PBEsol run on Mg4SSe3 (Pm), -3.6% uniaxial strain along [001], other dimensions held finished: computed lowest direct band-gap energy E_dir = 2.734 eV
r²SCAN run on lanthanum zirconate pyrochlore, +1% axial strain in the [111] direction finished: computed lowest direct band-gap energy E_dir = 4.446 eV
GW (G0W0 from PBE) run on Al2AsP (P3m1, no. 156), (10-10)-plane biaxial strain: -1.5% finished: computed lowest direct band-gap energy E_dir = 2.453 eV
r²SCAN run on GaO6Sc3 (R3, no. 146), lattice parameters set to In3GaO6 values finished: computed lowest direct band-gap energy E_dir = 4.442 eV
HSE06@PBE run on MgZn4O5 (C2/m), +2.25% uniaxial strain along [001] finished: computed lowest direct band-gap energy E_dir = 3.527 eV; vs experimental value: Zn0.8Mg0.2O (alloy, Fm-3m): smallest direct gap 4.73 eV (film, abstract says band gap)
PBEsol run on AlAs4Ga4P (R3m, no. 160), (0001) plane strained biaxially by +2%, remaining dimensions unchanged finished: computed lowest direct band-gap energy E_dir = 0.476 eV
PBE0@PBE run on Al2BGaP4 (P3m1, no. 156) finished: computed lowest direct band-gap energy E_dir = 2.178 eV
HSE06@PBE run on CdS (cadmium(II) sulfide) (P6_3mc, no. 186), lattice parameters set to CdSe values finished: computed lowest direct band-gap energy E_dir = 1.765 eV; vs experimental value: unstrained CdS (P63mc): band gap 2.42 eV
PBE0@PBE run on AlNbO4 (aluminium niobate) (P-4m2, no. 115) finished: computed lowest direct band-gap energy E_dir = 4.904 eV
PBEsol run on SnSiC2 (R3m) finished: computed lowest direct band-gap energy E_dir = 2.110 eV
HSE06@PBE run on Hf2InLiO6 (Pmm2, no. 25) finished: computed lowest direct band-gap energy E_dir = 3.841 eV
GW (G0W0 from PBEsol) run on Cd2SSe (P3m1, no. 156) finished: computed lowest direct band-gap energy E_dir = 1.472 eV
HSE06@PBE run on brownmillerite In2O5Sr2 (Ima2, no. 46), +0.8% axial strain in the [100] direction finished: computed lowest direct band-gap energy E_dir = 2.263 eV
HSE06 run on zinc blende indium(III) phosphide, -3% axial strain in the [110] direction finished: computed lowest direct band-gap energy E_dir = 1.131 eV; vs experimental value: unstrained InP (cubic (-43m), F-43m): band gap 1.35 eV
rSCAN run on tetragonal barium titanium oxide (P4mm, no. 99) finished: computed lowest direct band-gap energy E_dir = 2.855 eV; vs experimental value: smallest direct gap 3.05 eV (tetragonal, single crystal, 298 K, from k^2 extrapolation, optical absorption edge)
HSE06 run on wolframite-type scandium tantalate finished: computed lowest direct band-gap energy E_dir = 5.761 eV